{"compound": "SiSn", "space_group": "No. 166", "system": "uniaxial strain ε = +1% along [0001]", "method": "DFT (PBEsol)", "atomic volume [Å³ per atom]": 27}
{"compound": "AlSc₆N₇", "space_group": "No. 71", "system": "+0.8% (001) biaxial strain", "method": "r2SCAN+rVV10", "atomic volume [Å³ per atom]": 11}
{"compound": "Ca₂SrO₃", "space_group": "No. 164", "system": "under an applied pressure of 6 GPa", "method": "DFT-LDA", "atomic volume [Å³ per atom]": 13}
{"compound": "La₂Cs₂SSe₃", "space_group": "No. 156", "method": "PET-MAD-S 1.6 (machine-learned potential)", "atomic volume [Å³ per atom]": 35}
{"compound": "Rb3ScCl6", "space_group": "R-3", "measured": "Rb3ScCl6 (Fm-3m): volume = 30.52 Å³/atom (293 K, diffraction)", "method": "PET-OMat-S (machine-learned potential)", "atomic volume [Å³ per atom]": 34}
{"compound": "Al₄V₄Nb₃Ta", "space_group": "No. 25", "system": "+1% (001) biaxial strain", "method": "DFT (PBEsol)", "atomic volume [Å³ per atom]": 15}
{"compound": "MgIn₂", "space_group": "No. 12", "method": "SG4", "atomic volume [Å³ per atom]": 24}
{"compound": "MoW₂TaSi₈", "space_group": "No. 65", "method": "optB86b-vdW", "atomic volume [Å³ per atom]": 14}
{"compound": "calcite-type indium(III) borate", "measured": "volume = 10.36 Å³/atom (296 K, diffraction)", "method": "DFT (r2SCAN)", "atomic volume [Å³ per atom]": 11}
{"compound": "Al₃CuNiPt", "space_group": "No. 38", "method": "DFT (PBEsol)", "atomic volume [Å³ per atom]": 13}
{"compound": "Bi₂LaLi₂Na", "space_group": "No. 164", "method": "DFT (r2SCAN)", "atomic volume [Å³ per atom]": 26}
{"compound": "MgCoGe", "space_group": "P4/nmm", "system": "-0.75% biaxial strain in the (001) plane", "method": "rev-vdW-DF2", "atomic volume [Å³ per atom]": 15}